Computed values

With r2SCAN, we obtain for P2YbZn2 [No. 164] a formation energy of -0.86 eV/atom.
Calculations on ScCo2Si2 [I4/mmm] with r2SCAN+rVV10 yield a magnetic moment of 0.00 μB/atom.
Calculations on C15 LuRh2 with r2SCAN+rVV10 yield a formation energy of -0.79 eV/atom.
Calculations on AlO6RbSi2 [No. 20] (temperature: 300) with r2SCAN yield a lattice thermal conductivity in its best direction at 300 K by the Boltzmann equation in r2SCAN of 1.77 W/(m K), a lattice thermal conductivity in its worst direction at 300 K by the Boltzmann equation in r2SCAN of 1.20 W/(m K), a ratio of the best direction's lattice thermal conductivity to the worst's at 300 K by the Boltzmann equation in r2SCAN of 1.48, a mean width of the phonons, as a share of their frequency, at 300 K by the Boltzmann equation in r2SCAN of 6.2 %, a share of the lattice thermal conductivity that is tunnelling between modes at 300 K by the Boltzmann equation in r2SCAN of 41 % and a share of the heat-carrying phonons' scattering that is by four-phonon collisions at 300 K by the Boltzmann equation in r2SCAN of 26 %.
With r2SCAN, we obtain for Cs3Ga4In5 [No. 119] a magnetic moment of 0.00 μB/atom.
With HSE06, we obtain for As2CaGa2 [No. 166] a magnetic moment of 0.00 μB/atom.
With r2SCAN, for one domain at 0 K, we obtain for AlNaS4Si [No. 82] a size of the longitudinal piezoelectric coefficient d along c of 0.0 pC/N.
With r2SCAN, we obtain for CuLiSb [No. 166] a ratio of the second-greatest to the greatest of the three principal plasma energies of 1.
With HSE06, we obtain for LiORb [No. 129] a theoretical least direct gap of 3.29 eV.
Calculations on Ho3Mg2Sb4 [No. 166] (element: Mg) with r2SCAN, with a core hole yield a mean Mg 2p3/2 binding energy with a core hole of 51.05 eV and a range of the Mg 2p3/2 binding energies over the sites of 0.00 eV.
With PBEsol, we obtain for GeLiNiRu [No. 62] a magnetic moment of 0.00 μB/atom.
Calculations on PbTa2V2O11 [R-3m] with HSE06 yield a theoretical band gap of 4.14 eV. When PbTa2V2O11 (Cm) is measured, the band gap is 2.24 eV (powder, UV-vis diffuse reflectance).
With r2SCAN, we obtain for LaO6Ra2Ta [No. 87] a density of 8.60 g/cm³, an energy above competing phases of -46 meV/atom and a cohesive energy of 6.51 eV/atom.
With an independent-particle absorption spectrum (r2SCAN+rVV10, shifted to HSE06's gap), we obtain for BaNa2P2Rb2 [No. 166] a limiting solar efficiency of a film 50 nm thick of 13.3 %, a birefringence at 589 nm of 0.908, a refractive index at 589 nm of 2.91 and a theoretical height of the onset of absorption above the band gap of 0.06 eV.
Calculations on P2Pd6Pt9 [No. 148] (non-spin-polarized) with r2SCAN yield a formation energy of -0.21 eV/atom.
With r2SCAN, from the optical spectrum, we obtain for CNb2Se2 [No. 164] a plasma energy of the free electrons of 3.07 eV.
With derived from HSE06 and from r2SCAN's bands fitted to HSE06's (with spin-orbit coupling), we obtain for pre-perovskite O3PbTi (temperature: 300, bands: hse06, carriers: holes, doping: 19) a theoretical band gap with spin-orbit coupling of 3.55 eV.
Calculations on Ca7Mg5O24Te4 [No. 146] with r2SCAN, of the electrons alone, at long wavelengths yield a refractive index of 1.848 and a birefringence of 0.025.
With a learned potential, Reuss's bound at 300 K, on a structure that the potential relaxed and DFT didn't, we obtain for AsCu2 [No. 225] a Reuss bulk modulus at 300 K by a learned potential of 103.7 GPa.
Calculations on AlBO8PV [No. 3] with r2SCAN yield a static dielectric constant of 5.4.
Calculations on ZrO(C4O4) [P4/m] with r2SCAN yield a magnetic moment of 0.00 μB/atom.
Calculations on Hg2Na2Sm3Tl2 [No. 139] with r2SCAN yield a density of 8.50 g/cm³, an energy above competing phases of 20 meV/atom and a states at Fermi level of 0.63 per eV per atom.
With HSE06, we obtain for K2LiTlF6 [Fm-3m] a theoretical band gap of 5.55 eV.
Calculations on ThCo2Be2 [I4/mmm] with PBEsol yield a density of 9.25 g/cm³ and a states at Fermi level of 0.46 per eV per atom.
With r2SCAN, we obtain for CsGaO6Se2 [No. 166] a magnetic moment of 0.00 μB/atom.
Calculations on Ra2MoO5 [Pna21] with HSE06 yield a formation energy of -2.51 eV/atom.
Calculations on Mo3NiB3 [Cmcm] with r2SCAN+rVV10 yield a highest plasma frequency of any direction of 3.97 eV and a ratio of the highest to the lowest plasma frequency of 1.13.
Calculations on S2SbTl [No. 13] with r2SCAN+rVV10 yield a volume of 26.8 Å³/atom. Experiment gives S2SbTl (P-1) a volume of 26.66 Å³/atom (diffraction).
Calculations on H4Li2Pd [No. 136] with r2SCAN yield a formation energy of -0.32 eV/atom.
Calculations on Cl2F2GeSn [No. 4] (window: 120 400) with r2SCAN+rVV10 yield a strongest Raman line between 120 and 400 cm⁻¹ of 245 cm⁻¹, a scattering efficiency of the strongest Raman line between 120 and 400 cm⁻¹ of 362.9 10⁻⁹ per cm and steradian, a scattering efficiency of all the Raman lines between 120 and 400 cm⁻¹, longitudinal ones aside of 979.8 10⁻⁹ per cm and steradian, a share of the strongest Raman line between 120 and 400 cm⁻¹ in the area of all above 50 cm⁻¹, longitudinal ones aside of 24 % and a highest vibration at Γ, without the longitudinal shift of 450 cm⁻¹.
Calculations on O7SrTm2U [No. 63] (temperature: 300) with Boltzmann equation in PET-OMat, on a structure that the potential relaxed and DFT didn't yield a mean lattice thermal conductivity at 300 K by the Boltzmann equation in a learned potential of 1.70 W/(m K), a lattice thermal conductivity in its best direction at 300 K by the Boltzmann equation in a learned potential of 1.88 W/(m K), a lattice thermal conductivity in its worst direction at 300 K by the Boltzmann equation in a learned potential of 1.52 W/(m K), a ratio of the best direction's lattice thermal conductivity to the worst's at 300 K by the Boltzmann equation in a learned potential of 1.23, a mean lattice thermal conductivity with one isotope of each element at 300 K by the Boltzmann equation in a learned potential of 1.70 W/(m K) and a mean width of the phonons, as a share of their frequency, at 300 K by the Boltzmann equation in a learned potential of 5.6 %.
With r2SCAN, we obtain for LiNiBeSi [F-43m] a formation energy of -0.34 eV/atom.